DFT results

TiTe2, sheet, +1.2% biaxial strain in its plane
functional: DFT-PBE
average DOS within approximately ±0.2 eV of the Fermi level: 0.460 states/eV per atom
elastic strain energy: 1.667 meV/atom
avg. in-plane σ2D (tension > 0): 0.642 N/m

MoSeTe (space group #186)
functional: DFT-PBE
electron band mass: 0.49 m_e

2H-SnS2 (space group P-3m1)
functional: DFT (LDA)
remark: without LO-TO splitting
highest optical phonon frequency at Γ: 337 cm-1
experiment: highest zone-centre phonon 339 cm⁻¹ (single crystal, room-temperature far-infrared reflectivity)

Co2MnRuSn2 (space group #164), in the MnRuCo2Ge2 lattice
functional: DFT-PBEsol
net magnetic moment μ: 0.8 μB per atom

inverse perovskite Ba3OPb
functional: revPBE
remark: doubtful
polycrystalline P-wave velocity: 3.226 km s⁻¹
transverse sound velocity vt of the polycrystalline aggregate: 1.964 km s⁻¹
elastic-constant Debye temperature TD: 197.7 K

CaF2-type Al2Pt
functional: DFT-r2SCAN
average DOS within approximately ±0.2 eV of the Fermi level: 0.373 states/eV per atom
⟨vF⟩: 10.42 10⁵ m/s
G_VRH: 44.60 GPa
VRH-averaged elastic modulus E: 121.1 GPa
elastic modulus C11: 191.5 GPa
elastic modulus C12: 117.2 GPa

HfN2W (space group #156)
functional: PW91
remark: doubtful: it includes the strain energy of another functional's geometry
formation energy per atom: -0.6 eV atom⁻¹

HgBe3S2Se2 (space group Pmm2)
functional: DFT-r2SCAN
a-axis lattice constant: 3.651 Å
unit-cell parameter b: 3.685 Å
c: 10.91 Å
density: 5.085 g cm⁻³
avg. NN distance rNN: 2.223 Å
minimum distance from Be to its nearest neighbors: 2.136 Å

K2NbO6Ta (space group #225)
functional: DFT (LDA)
calculated smallest valence-to-conduction band gap at the same k-point: 1.687 eV

Pt2Pd3Ge2Si3 (space group P3m1), at 10 GPa
functional: DFT-r2SCAN
a-axis lattice constant: 3.573 Å
c: 14.24 Å
density: 9.903 g cm⁻³
avg. NN distance rNN: 2.417 Å
minimum distance from Si to its nearest neighbors: 2.295 Å
distance from silicon to the furthest atom in its first coordination sphere: 2.822 Å

HfSi4C5 (space group P3m1)
functional: DFT-PBEsol
density: 5.134 g cm⁻³
avg. NN distance rNN: 1.916 Å
a-axis lattice constant: 3.152 Å
c: 13.19 Å
avg. NN distance at the Hf site (4 neighbors): 2.101 Å

Al5As2P3 (space group #160)
functional: DFT-PBE
bulk modulus B0: 76 GPa

GeO4Si (space group #4), (001) biaxial strain, ε = -1%
functional: DFT-PBEsol
elastic strain energy: 0.420 meV/atom
mean in-plane stress σ∥ (positive = tensile): -0.485 GPa

WMoSe4, sheet
functional: GFN1-xTB (tight binding)
average two-dimensional elastic modulus E2D: 90.13 N/m

MoNbW (space group #156), (0001) biaxial strain, ε = -2%
functional: SCAN
mean atomic volume: 16 A^3/atom

MgO4Sc2 (space group #227)
functional: DFT-PBEsol
harmonic average of the effective mass of holes over crystal directions: 1.137 m_e

CuNi (space group #65)
functional: DFT-PBEsol
density of states at the Fermi energy: 0.801 states/eV per atom
⟨vF⟩: 3.491 10⁵ m/s
energy per atom referenced to the CuPt-type structure: 53.65 meV/atom

alpha-GaPO4 (space group P3121), +1.2% biaxial strain in the (0001) plane
functional: DFT (LDA)
remark: doubtful
harmonic average of the effective mass of holes over crystal directions: 5.464 m_e

HfTiN2 (space group P4/mmm), +1.2% shear strain between [100] and [001]
functional: DFT (LDA)
average DOS within approximately ±0.2 eV of the Fermi level: 0.381 states/eV per atom
⟨vF⟩: 7.795 10⁵ m/s
elastic strain energy: 0.606 meV/atom
τ_shear: 1.678 GPa

Cl2CsK (space group #166), (0001) biaxial strain, ε = -0.5%
functional: DFT-PBEsol
static dielectric constant κ: 6

Mn2O7Sb2 (space group #227)
functional: DFT-PBEsol
remark: not the ground state
density: 6.283 g cm⁻³
avg. NN distance rNN: 1.974 Å
a-axis lattice constant: 9.946 Å
avg. NN distance at the Sb site (2 neighbors): 2.153 Å
experiment: a = 10.107 Å (neutron powder diffraction)

GeSi (space group #119), in the SiSn lattice
functional: vdW-DF-cx
calculated VBM–CBM gap: 0.0 eV
experiment: Si0.5Ge0.5 (alloy, amorphous): optical gap 1.45 eV (film, hydrogenated a-Si,Ge:H, about 50 at.% Ge, glow discharge, Tauc plot)

Sc2Ge2Se2S3 (space group P3m1), -1% biaxial strain in the (0001) plane
functional: rVV10
a-axis lattice constant: 3.836 Å
c: 15.73 Å
density: 4.053 g cm⁻³
avg. NN distance rNN: 2.669 Å
minimum distance from Ge to its nearest neighbors: 2.730 Å
distance from germanium to the furthest atom in its first coordination sphere: 2.825 Å

Al4Sb3As (space group Amm2), -0.8% biaxial strain in the (001) plane
functional: DFT-PBE
calculated smallest valence-to-conduction band gap at the same k-point: 0.420 eV